Task: estimate the r2SCAN result for the neutral O interstitial in fcc iridium (27-atom simulation cell).
Answer: D(E) averaged from about 0.4 eV below to about 0.4 eV above E$_F$ 0.923 states/eV per atom

Task: estimate the PET-OMat-S (machine-learned potential) result for In$_8$Ga$_4$PNSb$_{10}$ (P3m1).
Answer: highest Γ-point phonon frequency of the simulation cell 539.8 1/cm

Task: estimate the LDA result for a S-on-I substitution in MoPI (P6$_3$mc) (sublattice concentration 1/8).
Answer: D(E) averaged from about 0.4 eV below to about 0.4 eV above E$_F$ 0.295 states/eV per atom

Q: What does MACE-MPA-0 (machine-learned potential) give for a neutral As monovacancy in EuCuAs (P6$_3$/mmc) (24-atom simulation cell, with respect to the elemental phases)?
A: The defect formation energy is 3.7 eV.

Q: What does PBEsol give for CoCuAl$_3$ (P3m1)?
A: The lattice parameter along the a axis is 4.034 Å and the lattice parameter c is 4.907 Å.

Q: What does PBEsol give for InGaTe$_2$ (R-3m)?
A: The lattice parameter along the a axis is 4.244 Å and the lattice parameter c is 20.68 Å.

Q: What does SCAN give for Sn$_3$Ge$_5$ (Cm)?
A: The E$_{form}$ is 0.1 eV per atom.

Experimentally, TiSi2 (Fddd) has a work function of 3.95 eV.
Q: What does revPBE give for the (001) surface of C49 TiSi2 (Cmcm) (8.9 Å film)?
A: The E$_{vac}$ − E$_F$ is 4.4 eV.

Task: estimate the PET-OMat-S (machine-learned potential) result for FeCoNi (I4mm).
Answer: V/N 11 A^3/atom

Task: estimate the HSE06 result for GaAlAs$_2$ (P3m1).
Answer: theoretical energy band gap 1.6 eV

Task: estimate the PBEsol result for BaCr$_2$As$_2$(101) (I4/mmm) (11.5 Å thin film) (remark: not the ground state).
Answer: E$_{vac}$ − E$_F$ 4.1 eV

Task: estimate the CHGNet 0.3.0 (machine-learned potential) result for Si2CGe (R3m).
Answer: V/N 15 A^3/atom

In the lab, MnNi3 (Pm-3m) shows a volume of 11.60 Å³/atom (diffraction).
Q: What does PBE give for L12 MnNi$_3$?
A: The V/N is 11 A^3/atom.

Experimentally, VO2 (P42/mnm) has a volume of 9.77 Å³/atom (diffraction).
Task: estimate the PET-OMat-S (machine-learned potential) result for rutile vanadium dioxide (remark: doubtful: it relaxed to a cell whose proportions differ from the given one's by over 8%).
Answer: V/N 10 A^3/atom

Q: What does PBE give for the (100) surface of LaLuO3 (Pnma) (11.8 Å film)?
A: The electron affinity (EA) is 2.0 eV.

Task: estimate the PBEsol result for a (001)-oriented slab of MgCuAl$_2$ (t ≈ 7 Å, outermost Al atoms replaced with Zn).
Answer: E$_{vac}$ − E$_F$ 4.1 eV

Task: estimate the PBE result for the neutral Li interstitial in MgZnO$_2$ (R3m) (+3% equibiaxial strain in (0001) ∥ cubic {111}, supercell size: 28 atoms, pure elemental reservoirs).
Answer: defect formation energy -0.1 eV

As measured, undoped CoC2N2S2 (C2/m) has a band gap of 3.2 eV (powder, diffuse reflectance).
Task: estimate the HSE06 result for a neutral Co monovacancy in CoC$_2$N$_2$S$_2$ (C2/m) (28-atom simulation cell).
Answer: theoretical largest gap near E$_F$ 0.884 eV, theoretical energy separation between the highest filled and lowest empty states 0.000 eV, M$_{tot}$ per cell 1 μ_B and maximum spin magnetic moment on a single atom 0.726 μ_B

Task: estimate the HSEsol result for NaAgH$_2$F$_4$(010) (C2/m) (5.3 Å thin film).
Answer: electron affinity (EA) 2.4 eV

Q: What does RPBE give for the (001) surface of GeSiO4 (P2/c) (4.7 Å film)?
A: The electron affinity (EA) is 4.1 eV.

Q: What does r2SCAN give for Al substituting for Ga in LaPt3Ga2 (P6/mmm) (25% Al)?
A: The lattice parameter along the a axis is 5.632 Å, the lattice parameter c is 3.990 Å, the ⟨d⟩ from the doped site to its 6 NNs is 2.557 Å and the relative variation of the volume per atom is -0.183 %.

Q: What does PBEsol give for a B-on-Si substitution (site 3 of 5) in SnSi$_5$C$_6$ (Cm) (sublattice concentration 1/10)?
A: The energy of substitution is 2.1 eV.

Q: What does PBEsol give for NbWO$_4$(100) (Cmmm) (10.5 Å thin film)?
A: The E$_{vac}$ − E$_F$ is 4.6 eV.

Q: What does SevenNet-0 (machine-learned potential) give for Hg$_2$STe (R3m)?
A: The E$_{form}$ is -0.1 eV per atom.

Experimentally, ZrN (Fm-3m) has a volume of 11.99 Å³/atom (diffraction).
Q: What does PBE give for ZrN (zirconium mononitride) (P6$_3$/mmc)?
A: The V/N is 12 A^3/atom.

Q: What does PBEsol give for a F-on-O substitution in IrO$_2$ (iridium dioxide) (P4$_2$/mnm) (sublattice concentration 1/16)?
A: The D(E) averaged from about 0.4 eV below to about 0.4 eV above E$_F$ is 0.453 states/eV per atom.

Task: estimate the PBE result for In$_3$Ga$_3$AsP$_2$Sb$_3$ (Pm).
Answer: theoretical energy band gap 0.0 eV

Q: What does LDA give for neutral antisite Sb on the Al sublattice in InAl$_2$AsSb$_2$ (I-4m2) (30-atom simulation cell)?
A: The average outward movement of the atoms coordinating the defect site is 0.236 Å and the maximum host-atom displacement is 0.426 Å.

Task: estimate the LDA result for a neutral O interstitial in hexagonal La2O2S (P-3m1) (30-atom cell).
Answer: theoretical largest gap near E$_F$ 2.461 eV and theoretical energy separation between the highest filled and lowest empty states 2.461 eV

In the lab, bulk BP (sphalerite) shows a band gap of 2.1 eV (298 K, approximate).
Task: estimate the HSEsol result for wurtzite boron phosphide(10-10) (P6$_3$mc) (11.1 Å thin film).
Answer: theoretical energy band gap 1.3 eV

Q: What does PBE+D3 give for a Hg-on-Al substitution (site 5 of 5) in GaAl$_5$N$_3$As$_3$ (P3m1) (with 20% mercury)?
A: The D(E) averaged from about 0.4 eV below to about 0.4 eV above E$_F$ is 0.169 states/eV per atom.

Q: What does LDA give for K$_2$Ag$_2$TiTe$_4$ (P4$_2$/mcm) (remark: doubtful: it includes the strain energy of another functional's geometry)?
A: The E$_{form}$ is -0.6 eV per atom.